Crystal	Space group	Case	Functional	Remark	Result	experimental value
β-GaN(110)	-	d_slab = 6.4 Å	DFT (PBE)	-	electron affinity 4.0 eV	GaN (wurtzite, P63mc): electron affinity 4.1 eV (298 K)
Al1 Ga1 N1 P1	No. 31	-	PET-OMat-S (machine-learned potential)	-	bulk modulus 104 GPa	-
L11 NiCu(10-10)	-	d_slab = 5.7 Å	MEAM (force field)	-	surface energy 1.6 J/m2	-
In1 Se2 Ta1(11-20)	No. 187	d_slab = 10.2 Å	DFT (PBEsol)	doubtful	density of states within about 0.2 eV of the Fermi level 0.428 states/eV per atom	-
Co1 Li1 O4 P1(100)	No. 82	d_slab = 9.5 Å	WC	-	net magnetic moment 0.4 μB/atom	-
PtO	P42/mmc	-	r2SCAN meta-GGA	-	volume 13 Å³/atom	volume 12.34 Å³/atom (diffraction)
ZrSn3S8	R-3m	neutral Sn vacancy, 24-atom cell	HSE06@PBE	-	calculated widest gap near the Fermi level 1.615 eV; calculated gap between filled and empty levels 1.615 eV	-
PtNi2	P-3m1	-	DFT (PBE)	-	density of states within about 0.2 eV of the Fermi level 1.547 states/eV per atom; mean Fermi velocity 2.907 10⁵ m/s; spin polarisation near the Fermi level -76.22 %; largest spin moment on one atom 0.753 μB	-